At the PET-OMAD-S (machine-learned potential) level, AlGaP2 in Ima2 shows a ΔE$_f$ of -0.5 eV per atom.
At the HSE06@PBE level, ordered Ga$_{0.5}$Al$_{0.5}$N in P3m1, trigonal ((0001) in-plane biaxial strain of +4.5%) shows a theoretical electronic band gap of 3.4 eV.
At the GW (G₀W₀@LDA) level, ordered Hf$_{0.5}$Ti$_{0.5}$O$_2$ in P-4m2, tetragonal shows a theoretical lowest direct band-gap energy E$_{dir}$ of 3.974 eV.
At the PBEsol level, Ni$_3$PdCo$_3$Fe in P-4m2, tetragonal ([001] axis strained uniaxially by +2.4%) shows a volume of 11 A^3/atom.
At the SevenNet-0 (machine-learned potential) level, SnCs in Cmcm, orthorhombic shows a volume of 53 A^3/atom. In experiments on SnCs (I41/acd), the volume is 45.51 Å³/atom (295 K, diffraction).
At the SevenNet-l3i5 (machine-learned potential) level, Ti$_2$MoZrO$_8$ in C222, orthorhombic shows a volume of 13 A^3/atom.
At the GFN1-xTB (tight binding) level, ordered GaP$_{0.5}$As$_{0.5}$ in F-43m, cubic shows a volume of 23 A^3/atom.
At the PET-OMat-S (machine-learned potential) level, a freestanding sheet of ordered GaSe$_{0.5}$S$_{0.5}$ shows a ΔE$_f$ of -0.6 eV per atom.
According to PBE, NiAs in Cmc2$_1$, orthorhombic has a ΔE$_f$ of -0.3 eV per atom. Experiment gives NiAs (hexagonal, P63/mmc) a formation enthalpy of -72 kJ/mol (298 K).
At the PBEsol level, wurtzite ZnO (remark: without LO-TO splitting) shows an ω$_{max}$(Γ) of 532 1/cm. Experiment gives it a highest zone-centre phonon of 551.7 cm⁻¹ (single crystal, 10 K, inelastic neutron scattering).
At the PBEsol level, NbVN in P3m1, trigonal shows a theoretical electronic band gap of 0.0 eV.
At the PBEsol level, Sn$_2$Ni$_3$Ag$_3$ in Pm, monoclinic shows a density ρ of 10.01 g/cm3, a mean nearest-neighbour distance of 2.597 Å, a unit-cell parameter a of 5.379 Å, a b-axis lattice constant of 4.255 Å, a unit cell dimension c of 5.432 Å and a lattice parameter β (conventional cell) of 100.4 degrees.
At the PBE level, ordered Ga$_{0.75}$Al$_{0.25}$N in R3m, rhombohedral shows a harmonic mean of the directional hole effective masses of 0.427 mₑ.
At the PBE level, dhcp Pd ((0001) in-plane biaxial strain of +1%) (remark: without LO-TO splitting) shows an ω$_{max}$(Γ) of 211 1/cm.
At the LDA level, ZnSiN$_2$ in P-6m2, hexagonal (remark: doubtful: it includes the strain energy of another functional's geometry) shows a ΔE$_f$ of 0.1 eV per atom.
According to r²SCAN, In$_4$YN$_5$ in I4/m, tetragonal has a harmonic mean of the directional hole effective masses of 0.571 mₑ.